{"formula": "LiDy₄FeCd₂", "sg": "#166", "xc": "SevenNet-l3i5 (machine-learned potential)", "ΔHf [eV per atom]": -0.12}
{"formula": "Al₅P₃As₂", "sg": "#160", "xc": "DFT-LDA", "remark": "doubtful: it includes the strain energy of another functional's geometry", "ΔHf [eV per atom]": -0.55}
{"formula": "beta-SnF₂", "xc": "GGA-PBE", "remark": "doubtful: it includes the strain energy of another functional's geometry", "ΔHf [eV per atom]": -2.26, "measured": "SnF2 (monoclinic, C2/c): formation enthalpy -649 kJ/mol, or -2.24 eV/atom"}
{"formula": "LuPO4", "sg": "P21/c", "xc": "MACE-MPA-0 (machine-learned potential)", "ΔHf [eV per atom]": -3.16, "measured": "LuPO4 (I41/amd): formation enthalpy -1956 kJ/mol (powder, 298.15 K, oxide-melt solution calorimetry)"}
{"formula": "InSn₂NbO₆", "sg": "#123", "xc": "SevenNet-0 (machine-learned potential)", "ΔHf [eV per atom]": -1.60}
{"formula": "ScCuOTe", "sg": "#25", "xc": "GGA-PBE", "remark": "doubtful: it includes the strain energy of another functional's geometry", "ΔHf [eV per atom]": -1.37}
{"formula": "InF₃", "sg": "#167", "case": "R3̄c starting geometry", "xc": "GGA-PBEsol", "ΔHf [eV per atom]": -2.50, "measured": "formation enthalpy -1189 kJ/mol, or -3.081 eV/atom"}
{"formula": "AlB₃As₄", "sg": "#187", "xc": "PBE+D3(BJ)", "ΔHf [eV per atom]": 0.72}